Calculated properties

Within r²SCANh, Ba₄Ge₃S₉Cl₂ (No. 173) is found to have a calculated band gap of 3.80 eV. When Ba4Ge3S9Cl2 (P63) is measured, the band gap is 2.91 eV (hexagonal).
LiCuVO4 (Imma) was studied in r²SCAN+D4, with HSE06's ε∞, where its static relative permittivity equals 11.4. Experiment gives it a static permittivity of 7.4 (single crystal, along a, 2 K, linear background of quasi-static polarisation loops).
Within vdW-DF2, O'3-NaNiO2 (C2/m) is found to have a cell volume per atom of 10.7 Å3/atom. When it is measured, the volume is 9.98 Å³/atom (diffraction).
β-silicon carbide (r²SCAN-relaxed geometry) was studied in r²SCAN with independent particles and r²SCAN's gap, where its optical dielectric constant equals 6.54. In experiments on it, the electronic permittivity is 6.52.